C2H6ONCl (P21/m): calculated and measured properties

Volume. In the lab it is 10.42 Å³/atom (298 K, diffraction). Calculations give 9.69 Å³/atom with r2SCAN+rVV10.